Q: What does r2SCAN give for AlInN₃Sc [P3m1]?
A: The ρ_calc is 5.860 g/cc, the nearest-neighbor distance averaged over all atoms is 2.178 Å, the unit-cell parameter a is 3.129 Å, the lattice parameter c is 7.645 Å and the average nearest-neighbor distance at the 6-coordinate In site is 2.294 Å.

Q: What does PBEsol give for TiYAl2O6 [I-42m]?
A: The ρ_calc is 5.008 g/cc, the nearest-neighbor distance averaged over all atoms is 1.932 Å, the unit-cell parameter a is 5.094 Å, the lattice parameter c is 7.328 Å and the average nearest-neighbor distance at the 12-coordinate Ti site is 2.573 Å.

Task: estimate the PBEsol result for YMnC [P4/nmm].
Answer: ρ_calc 5.962 g/cc, nearest-neighbor distance averaged over all atoms 2.223 Å, unit-cell parameter a 3.290 Å, lattice parameter c 8.019 Å and average nearest-neighbor distance at the 4-coordinate C site 2.009 Å

Q: What does PBEsol give for Fe₂MnNi₅Pd₄ [Pmmm]?
A: The ρ_calc is 9.979 g/cc, the nearest-neighbor distance averaged over all atoms is 2.535 Å, the unit-cell parameter a is 3.644 Å, the lattice parameter b is 3.669 Å, the lattice parameter c is 11.03 Å and the average nearest-neighbor distance at the 12-coordinate Pd site is 2.607 Å.

Q: What does PBEsol give for CoPd₂Si₆ [P3̄m1]?
A: The ρ_calc is 5.578 g/cc, the nearest-neighbor distance averaged over all atoms is 2.360 Å, the unit-cell parameter a is 3.893 Å, the lattice parameter c is 9.986 Å and the average nearest-neighbor distance at the 8-coordinate Pd site is 2.471 Å.

Task: estimate the PBEsol result for Al₅As₄P [R3m].
Answer: ρ_calc 3.450 g/cc, nearest-neighbor distance averaged over all atoms 2.430 Å, unit-cell parameter a 3.987 Å, lattice parameter c 48.83 Å and average nearest-neighbor distance at the 4-coordinate Al site 2.442 Å

Q: What does PBE give for As₂GaIn₂Sb [P3m1]?
A: The ρ_calc is 5.307 g/cc, the nearest-neighbor distance averaged over all atoms is 2.619 Å, the unit-cell parameter a is 4.384 Å, the lattice parameter c is 10.73 Å and the average nearest-neighbor distance at the 4-coordinate Sb site is 2.734 Å.

Q: What does rev-vdW-DF2 give for ClGa₂P [Pmn2₁]?
A: The ρ_calc is 3.742 g/cc, the nearest-neighbor distance averaged over all atoms is 2.422 Å, the unit-cell parameter a is 3.589 Å, the lattice parameter b is 10.12 Å, the lattice parameter c is 5.034 Å and the average nearest-neighbor distance at the 3-coordinate P site is 2.381 Å.

Task: estimate the rVV10 result for GeIn2S2Te2 [R3m].
Answer: ρ_calc 5.454 g/cc, nearest-neighbor distance averaged over all atoms 2.764 Å, unit-cell parameter a 3.788 Å, lattice parameter c 45.68 Å and average distance from the In site to its first coordination shell 2.927 Å

Q: What does PBE give for alpha-PbO2-type SnO2 [Pbcn]?
A: The ρ_calc is 6.811 g/cc, the nearest-neighbor distance averaged over all atoms is 2.059 Å, the unit-cell parameter a is 4.778 Å, the lattice parameter b is 5.810 Å, the lattice parameter c is 5.293 Å and the average nearest-neighbor distance at the 7-coordinate Sn site is 2.259 Å.
Experimentally, SnO2 (Pbcn) has a = 4.714, b = 5.727, c = 5.214 Å (powder, X-ray diffraction, on the paper's own axes). Experimentally, SnO2 (cassiterite, P42/mnm) has a density of 6.99 g/cm³ (gem-quality mineral).

Q: What does PBEsol give for Ca₂Pb₃Sn₃ [P4̄m2]?
A: The ρ_calc is 8.069 g/cc, the nearest-neighbor distance averaged over all atoms is 3.362 Å, the unit-cell parameter a is 4.774 Å, the lattice parameter c is 9.553 Å and the average nearest-neighbor distance at the 12-coordinate Sn site is 3.372 Å.

Q: What does PBE+D3(BJ) give for AuBiO₂ [P4mm]?
A: The ρ_calc is 11.42 g/cc, the nearest-neighbor distance averaged over all atoms is 2.263 Å, the unit-cell parameter a is 4.377 Å, the lattice parameter c is 3.325 Å and the average nearest-neighbor distance at the 4-coordinate Au site is 2.221 Å.